Formula, Symmetry, System, expt., Theory, Remark, Result
AgSnGaF6, "P3, trigonal", -0.75% (0001) biaxial strain, -, rev-vdW-DF2, -, calculated bandgap energy 3.54 eV
HfIrPd, Cmcm, -, -, r²SCAN, -, bulk modulus K 209 GPa
MgZnC, "P-43m, cubic", -, -, GGA-PBEsol, -, reciprocal of the direction-averaged inverse hole effective mass 0.498 m₀; median ħω of optical transitions 4.304 eV; configurational energy (F-43m ordering taken as zero) 67.71 meV/atom
Ag2ZnGa2S5, "Cm, monoclinic", -, -, r2SCANh, -, calculated bandgap energy 1.63 eV
Mn7Ru, "Im-3m, cubic", -, -, HSE, doubtful; without LO-TO splitting, highest Γ-point phonon frequency 248 cm-1
Cs2RbNbOF5, "I4mm, tetragonal", -1% (100) biaxial strain, -, GGA-PBEsol, -, density of states N(E) averaged over approximately E_F ± 0.2 eV 0.546 states/eV per atom; strain-induced change in total energy 0.896 meV/atom; mean in-plane stress (negative in compression) -0.525 GPa
KHF2, C2/m, on the lattice of TlHF2, unstrained KHF2 (I4/mcm): bulk modulus = 25.1 GPa (powder), N12, -, bulk modulus K 9 GPa
RhAlCu2, "Pmm2, orthorhombic", -, -, r²SCAN, -, density of states N(E) averaged over approximately E_F ± 0.2 eV 0.384 states/eV per atom
wurtz-stannite Cu2MnSiSe4, -, -, -, MACE-MPA-0 (machine-learned potential), -, mean atomic volume 22.2 Å³ per atom
Nb2Co3Cu, "R-3m, rhombohedral", -, -, AM05, doubtful: it includes the strain energy of another functional's geometry, E_f -0.08 eV/atom
Mg4Ta2Pd3Pt3, "P4/mmm, tetragonal", -, -, PET-OMat-S (machine-learned potential), -, G_VRH 51.08 GPa; Young's modulus (Voigt–Reuss–Hill average) 134.8 GPa; elastic stiffness constant C11 174.3 GPa; elastic stiffness constant C12 84.37 GPa; elastic stiffness constant C13 112.6 GPa; elastic stiffness constant C33 158.1 GPa
Mn2FeCoC4, I-4, -1.2% uniaxial strain along [001], -, HSE, -, density of states N(E) averaged over approximately E_F ± 0.2 eV 0.244 states/eV per atom; degree of spin polarisation around E_F 18.11 %; maximum site-projected spin moment 2.855 μ_B
Ca4ZnCu5Sn2, "Amm2, orthorhombic", -, -, r²SCAN, -, mean atomic volume 19.4 Å³ per atom
Ca2LaScCu2Se6, "Pm, monoclinic", -, -, revPBE0, -, calculated bandgap energy 2.10 eV
GaIn3AlN5, R3m, -2.25% uniaxial strain along [11-20], -, HISS, -, calculated bandgap energy 1.78 eV
AgNi3Al4, "P4/mmm, tetragonal", -, -, HSE, -, mean atomic volume 12.8 Å³ per atom